DFT results

formula & space group & case & theory & remark & result & experiment \\
\hline
triclinic La$_6$PtSe$_3$S$_2$ & P$\bar{1}$ & neutral antisite Pt on the S sublattice (PtS), 36-atom cell & DFT-PBEsol & - & electronic DOS in a window of about ±0.4 eV centered on the Fermi energy 0.640 states/eV per atom & - \\
hexagonal Hf$_6$CuAs$_2$ & P$\bar{6}$2m & (10$\bar{1}$0) slab, 6.3 Å film & DFT-PBEsol & - & WF 4.0 eV & - \\
VSe & Cmcm & - & DFT-HSE06 & - & theoretical widest band gap in the vicinity of the Fermi level 2.423 eV; theoretical energy gap between occupied and unoccupied states 2.423 eV; largest local magnetic moment (spin contribution) 2.598 μ_B & - \\
orthorhombic selenium & Cmcm & - & DFT-r2SCAN & - & theoretical electronic band gap 0.0 eV & Se (hexagonal tellurium structure): band gap = 1.8 eV (298 K) \\
hexagonal Ti$_3$Pd$_3$Ge$_2$Si & P$\bar{6}$2m & - & PET-OMat-S (machine-learned potential) & - & formation energy from the elements -0.7 eV atom⁻¹ & - \\
tetragonal ZrTiAg & P4/nmm & (001) slab, 9.3 Å film & DFT-r2SCAN & - & theoretical electronic band gap 0.0 eV & - \\
Nb4AgAu11 & Cm & far pair & HSEsol & - & electronic DOS in a window of about ±0.4 eV centered on the Fermi energy 0.461 states/eV per atom & - \\
cubic Mg$_{26}$MnSe$_{27}$ & F$\bar{4}$3m & - & HISS & - & theoretical widest band gap in the vicinity of the Fermi level 3.882 eV; theoretical energy gap between occupied and unoccupied states 3.882 eV; largest local magnetic moment (spin contribution) 4.598 μ_B & - \\
Ti3Pt & Pm-3n & Ag substituting for Pt, 1 in 8 & r²SCAN+rVV10 & - & energy of substitution 2.8 eV & - \\
Sc4GeSe3 & I4/mmm & neutral Sc interstitial, 32-atom cell & HISS & - & electronic DOS in a window of about ±0.4 eV centered on the Fermi energy 0.331 states/eV per atom & - \\
CaPdIn5 & P4/mmm & Sn substituting for In (11-fold site), 1 in 20 & vdW-DF3-opt2 & doubtful: it includes the strain energy of another functional's geometry & energy of substitution 0.1 eV & - \\
LaO2 & C2/m & (010) surface, 6.1 Å film & DFT-r2SCAN & - & EA 0.9 eV & - \\
triclinic Ba$_3$PdSn$_3$ & P$\bar{1}$ & neutral Pd vacancy (VPd), 28-atom cell, from the pure elements & optB88-vdW & doubtful: it includes the strain energy of another functional's geometry & defect formation energy 1.4 eV & - \\
orthorhombic cuprous oxide & Cmcm & (100) slab, 11.0 Å film & MACE-MPA-0 (machine-learned potential) & - & surface formation energy 0.3 J/m² & - \\
monoclinic Y$_4$CTe$_2$ & C2/m & (110) slab, 10.9 Å film & DFT-r2SCAN & - & electronic DOS in a window of about ±0.2 eV centered on the Fermi energy 0.600 states/eV per atom & - \\
Cs3Rb3Bi2 & P3m1 & (11-20) surface, 6.4 Å film & DFT-PBEsol & - & ionisation energy 2.0 eV & - \\
alpha-cristobalite germanium dioxide & - & (100) slab, 10.0 Å film & DFT-PBEsol & - & EA 5.1 eV & - \\
3C-SiC & F-43m & Li substituting for Si, 1 in 27 & TASK & - & M$_{tot}$ per cell 3 μ_B; largest local magnetic moment (spin contribution) 0.207 μ_B & - \\
Li3PrSb2 & P-3m1 & - & LDA+U & - & magnetic moment 0.3 μB/atom & - \\
rhombohedral HfTa$_2$Nb$_2$ & R$\bar{3}$m & - & DFT-HSE06 & - & theoretical electronic band gap 0.0 eV & - \\
monoclinic Y$_8$C$_4$Bi & C2/m & neutral Y vacancy (VY) (site 4 of 4), 26-atom cell & DFT-HSE06 & - & electronic DOS in a window of about ±0.4 eV centered on the Fermi energy 0.446 states/eV per atom & - \\
FeMoO4Cl & P4/nmm & - & rev-vdW-DF2 & not the ground state & mean atomic volume 17 A^3/atom & volume = 16.24 Å³/atom (diffraction) \\
monoclinic Cu$_2$HgSiS$_3$Se & Cm & (010) slab, 15.5 Å film & MS0 & doubtful: it includes the strain energy of another functional's geometry & surface formation energy 0.4 J/m² & - \\
plattnerite (lead dioxide) & - & substitutional Ta impurity at the Pb site (TaPb), 1 in 8 & DFT-r2SCAN & - & unit-cell edge length a 4.975 angstrom; lattice constant c 3.403 angstrom; doped-site bond distance d$_{avg}$, averaged over the 6 nearest neighbours 2.013 angstrom; relative variation of the volume per atom -1.029 % & - \\